| compound | space group | case | method | remark | result | expt. |
|---|---|---|---|---|---|---|
| LiAlS2 | I-42d | - | r²SCAN+rVV10 | - | ρ 2.08 g cm⁻³; E_compound − E_competing phases -77 meV atom⁻¹; cohesion energy 4.35 eV/atom | - |
| AgTa2F12 | P-1 | - | DFT (PBE) | - | site magnetic moment (max.) 0.57 μ_B; magnetization 0.04 T; energy gain of the FM state over the most stable alternative spin configuration 0.0 meV per magnetic atom | - |
| Tm2Pd3PtSn2 | R3m | - | DFT (PBE) | 4f moments left out | magnetic moment 0.00 μ_B/atom | - |
| Ba2CeSbO6 | C2/m | - | DFT (r2SCAN) | - | volume per atom 15.9 Å3/atom | - |
| BaHf(BO3)2 | R-3m | - | r²SCANh | - | E_f -3.22 eV/atom | - |
| Ag2Ba9As2S7 | R3m | - | DFT (PBE) | - | ρ 4.76 g cm⁻³; E_compound − E_competing phases 10 meV atom⁻¹; cohesion energy 4.19 eV/atom | - |
| 2H-CdI2 | P-3m1 | - | r²SCAN+rVV10 | - | E_f -0.71 eV/atom | formation enthalpy -203 kJ/mol, or -0.701 eV/atom (CdI2 type) |
| perovskite DyMnO3 | - | - | r²SCAN+U | 4f levels left out | computed smallest direct band-gap energy Eg,dir 0.54 eV | - |
| Li2AgAsSe4 | I-42m | - | DFT (PBEsol) | - | volume per atom 23.4 Å3/atom | - |
| Mn5Cl12 | P-1 | - | r²SCAN+U | - | ρ 2.97 g cm⁻³; E_compound − E_competing phases 40 meV atom⁻¹; DOS(EF) 0.37 per eV per atom | - |
| CsCl-type LaIn | - | - | DFT (PBE) | - | E_f -0.52 eV/atom | - |
| RbNaZn2P2 | P-3m1 | - | LAK | - | computed bandgap 1.53 eV | - |
| beta-TaRu | - | - | DFT (r2SCAN) | - | volume per atom 15.8 Å3/atom | volume 16.19 Å³/atom (diffraction) |
| L21 ThAu2In | - | - | DFT (r2SCAN) | - | E_f -0.70 eV/atom | - |
| BaMn2F6 | C2/m | - | r²SCAN+U | - | ρ 3.87 g cm⁻³; E_compound − E_competing phases 35 meV atom⁻¹ | - |
| Th5Ir2In4 | Pbam | - | DFT (r2SCAN) | - | magnetic moment 0.00 μ_B/atom | - |
| Na5AgAs2 | Pmmn | - | DFT (r2SCAN) | - | volume per atom 23.1 Å3/atom | - |
| LaAcNi2O5 | P4/mmm | - | r²SCAN+U+rVV10 | - | magnetic moment 0.00 μ_B/atom | - |
| MoPt2 | Immm | compare: mixture | RPBE against the same mixture | - | RPBE energy relative to the mixture of competing phases -68 meV atom⁻¹ | - |
| Ag2NiBr6 | R-3 | - | r²SCAN+rVV10 | - | ρ 5.45 g cm⁻³; E_compound − E_competing phases 43 meV atom⁻¹; cohesion energy 2.63 eV/atom; DOS(EF) 0.68 per eV per atom | - |
| Co4P | P2_13 | - | DFT (r2SCAN) | - | ρ 8.37 g cm⁻³; E_compound − E_competing phases 138 meV atom⁻¹; cohesion energy 4.59 eV/atom; DOS(EF) 1.08 per eV per atom | - |
| CuI | Fm-3m | - | hybrid DFT (HSE06) | - | computed bandgap 0.82 eV | CuI (F-43m): band gap 3.1 eV (approximate value) |
| FeVMoO7 | R3 | - | r²SCAN+U | - | volume per atom 17.4 Å3/atom | FeVMoO7 (P-1): volume 14.30 Å³/atom (153 K, diffraction) |
| Ca5Mg4In | P4/mmm | - | DFT (r2SCAN) | - | magnetic moment 0.00 μ_B/atom | - |
| Ca2VN3 | Cmcm | - | DFT (r2SCAN) | - | ρ 3.69 g cm⁻³; E_compound − E_competing phases 145 meV atom⁻¹; cohesion energy 5.14 eV/atom | - |
| LuTa2WB8 | P6/mmm | - | DFT (r2SCAN) | - | ρ 11.89 g cm⁻³; cohesion energy 7.09 eV/atom; DOS(EF) 0.20 per eV per atom | - |
| LiCrSnO4 | Imma | - | r²SCAN+U | - | E_f -2.19 eV/atom | - |
| Li2PdO2 | Immm | - | r²SCAN+rVV10 | - | magnetic moment 0.00 μ_B/atom | - |
| HfTa5Se3 | Pmmn | - | r²SCAN+rVV10 | - | ρ 12.68 g cm⁻³; E_compound − E_competing phases 34 meV atom⁻¹; cohesion energy 6.94 eV/atom; DOS(EF) 0.31 per eV per atom | - |
| Bi2Mn3O8F2 | C2/m | - | DFT (r2SCAN) | - | ρ 6.48 g cm⁻³; E_compound − E_competing phases 30 meV atom⁻¹; cohesion energy 4.53 eV/atom | - |
| ThRhGe | P-62m | - | DFT (r2SCAN) | - | E_f -0.99 eV/atom | - |
| KTl3F6 | R-3 | - | hybrid DFT (HSE06) | - | magnetic moment 0.00 μ_B/atom | - |